Calculated properties

compound & symmetry & system & observed & functional & result \\
\hline
Ti$_4$PbSiC$_2$ & P$\bar{6}$m2 & - & - & PET-OMAD-S (machine-learned potential) & shear modulus (VRH average) 89.00 GPa; isotropic Young's modulus in the Voigt–Reuss–Hill (VRH) scheme 220.8 GPa; elastic modulus C$_{11}$ 264.5 GPa; elastic modulus C$_{12}$ 85.09 GPa; elastic modulus C$_{13}$ 83.34 GPa; elastic modulus C$_{33}$ 242.8 GPa \\
ZrCo$_2$In & Fm$\bar{3}$m & - & - & rev-vdW-DF2+SOC & density of states within about 0.2 eV of the Fermi energy 0.471 states/eV per atom; maximum site-projected spin moment 0.594 μ_B; largest magnitude of the atomic orbital moment μ$_L$ 0.026 μ_B \\
MnRu$_4$Pb$_3$ & I4/mmm & - & - & r²SCAN & ΔE$_f$ 0.33 eV atom⁻¹ \\
Mg3CdO4 & Cmmm & - & - & LDA+U & electron effective mass m* 0.27 m0 \\
LiCa$_2$RuO$_6$ & I4/m & uniaxial [110] strain of +1.6% & - & PBEsol+DMFT & maximum dynamically screened moment of a d shell in the paramagnetic state 0.510 μ_B; largest equal-time local magnetic moment of any d shell 1.751 μ_B; mass enhancement m*/m 1.346 \\
C$_{18}$Br$_6$ & Fdd2 & pressurized to 4.5 GPa & C18Br6 (Fdd2) at ambient pressure: volume 19.28 Å³/atom (150 K, diffraction) & SevenNet-l3i5+D3(BJ) (machine-learned potential) & atomic volume 14.8 Å^3/atom \\
Sr$_3$PbSn$_2$O$_9$ & P$\bar{3}$m1 & pressurized to 4 GPa & - & r²SCAN & atomic volume 13.7 Å^3/atom \\
Rb$_2$GeBr$_4$ & I4/mmm & - & - & PBEsol & lowest zone-centre optic mode frequency (negative when imaginary) 15.27 cm^-1 \\
SrLaInO$_4$ & I4mm & - & - & r²SCAN & harmonic mean of the directional hole effective masses 0.710 m0 \\
TiTaFeCo & F$\bar{4}$3m & biaxially strained by -1% in the (001) plane & - & MACE-MPA-0 (machine-learned potential) & atomic volume 13.7 Å^3/atom \\
Li$_3$Ag$_2$Cu & Amm2 & biaxially strained by -1% in the (001) plane & - & HSE06 & calculated energy gap 0.00 eV \\
TiNbN & P4/nmm & - & - & vdW-DF-cx & ΔE$_f$ -1.41 eV atom⁻¹ \\